Simulation summary

NaMgYI6 (P312), on the lattice of NaMgBiI6 by PBEsol -> second-order elastic constant C13 7.58 GPa, second-order elastic constant C33 17.43 GPa, second-order elastic constant C44 5.20 GPa, isotropic Poisson ratio (VRH) 0.297, longitudinal sound velocity vl (polycrystalline) 2.272 km/s, isotropic aggregate VS 1.221 km/s
triclinic PdS2F6 (P-1, triclinic) by r²SCAN+rVV10 -> theoretical band gap 2.17 eV
rhombohedral LiYTi2O6 (R3, rhombohedral), on the lattice of LiScTi2O6 by r²SCAN+rVV10 (remark: doubtful) -> average electron effective mass 2.29 m_0
tetragonal BaCa2GaO4F (I4/mcm, tetragonal), -2% biaxial strain in the (001) plane by HSE06 -> theoretical band gap 6.12 eV
cubic Rb2MnI6 (Fm-3m, cubic), on the lattice of K2MnI6 by vdW-DF2 -> density of states within about 0.2 eV of the Fermi energy 0.399 states/eV per atom, spin polarization around the Fermi energy 22.07 %, largest local spin magnetic moment μ_spin 3.339 μB
orthorhombic CoReSe4 (Cmmm, orthorhombic) by PBEsol+DMFT -> highest long-lived on-site d-electron moment in the paramagnetic (PM) phase 0.253 μB, largest instantaneous d-shell magnetic moment 1.350 μB, quasiparticle mass enhancement factor m*/mb 1.138
V6TeSe (P3), at 3 GPa by vdW-DF3-opt2 -> density of states within about 0.4 eV of the Fermi energy 0.643 states/eV per atom
Co2Pt2PdNi (P4mm), -0.75% biaxial strain in the (001) plane by PBEsol -> lattice strain Δd/d0 of the (001) planes 0.858 %
tetragonal SnO2 (I-42d, tetragonal) by GAM -> second-order elastic constant C33 21.22 GPa, second-order elastic constant C44 8.33 GPa, isotropic Poisson ratio (VRH) 0.310, longitudinal sound velocity vl (polycrystalline) 2.777 km/s, isotropic aggregate VS 1.457 km/s, θD from elastic constants 169.7 K; vs experimental value: SnO2 (P42/mnm): Poisson's ratio 0.29 (single crystal, Voigt-Reuss-Hill average of ultrasonic elastic constants), Debye temperature 570 K; SnO2 (cassiterite, P42/mnm): longitudinal speed of sound 6.95 km/s (mean value for mineral); SnO2 (rutile, P42/mnm): transverse speed of sound 3.84 km/s
tetragonal LiNbIrAl (P4/nmm, tetragonal) by LDA -> density of states within about 0.4 eV of the Fermi energy 0.569 states/eV per atom
C6H8Br2N2Ni (P2/c), on the lattice of C6H8Cl2N2Ni by rVV10 (remark: doubtful) -> directionally averaged hole effective mass (harmonic mean) 2.348 m_0
rhombohedral TiSiC2 (R3m, rhombohedral) by PBEsol -> bulk modulus B 189 GPa
rhombohedral Ba2BiBr (R-3m, rhombohedral) by PBEsol (remark: doubtful) -> static dielectric constant 17.8
triclinic C10H16N2O8Pd (P1, triclinic), at 1 GPa by rev-vdW-DF2 -> theoretical band gap 2.42 eV
LuFeNS (P4/mmm) by LDA+U (remark: not the ground state) -> theoretical band gap 0.00 eV
D022-TiNi3 by HSE06 (remark: doubtful: it includes the strain energy of another functional's geometry) -> ΔEf -0.37 eV/atom; vs experimental value: TiNi3 (hexagonal, P63/mmc): formation enthalpy -139.3 kJ/mol (298 K)
triclinic C18H10Te4 (P-1, triclinic) by OFR2 (remark: doubtful: it includes the strain energy of another functional's geometry) -> ΔEf 0.19 eV/atom
Nb2N (I41/amd) by RPA@r²SCAN -> ΔEf -0.89 eV/atom; vs experimental value: Nb2N (phase not stated): formation enthalpy -59.9 kcal/mol (298 K)
monoclinic NpSi (P2_1/m, monoclinic), +3% biaxial strain in the (100) plane by PBEsol -> theoretical band gap 0.00 eV
Sr6CTeCl6 (P4/mmm) by PET-OMat-S (machine-learned potential) -> frequency of the lowest Γ-point optical mode (negative values denote imaginary frequencies) -115.5 1/cm
tetragonal ordered MgSe0.5S0.5 (P-4m2, tetragonal), -2% uniaxial strain along [100] by LDA -> average electron effective mass 0.23 m_0
Be2Cd3SSe4 (Imm2) by PBEsol -> bulk modulus B 61 GPa
rhombohedral Zr5Ga2C3 (R-3m, rhombohedral) by PBEsol -> density of states within about 0.2 eV of the Fermi energy 0.309 states/eV per atom, VRH shear modulus G 103.2 GPa, modulus of elasticity (Hill average) 250.8 GPa, second-order elastic constant C11 309.4 GPa, second-order elastic constant C12 81.13 GPa, second-order elastic constant C13 76.11 GPa
rhombohedral ordered Mg0.2Hg0.8S0.4Se0.6 (R3m, rhombohedral), -2.25% biaxial strain in the (0001) plane by SevenNet-0 (machine-learned potential) -> strain energy 6.238 meV per atom, mean in-plane stress σ∥ (positive = tensile) -1.553 GPa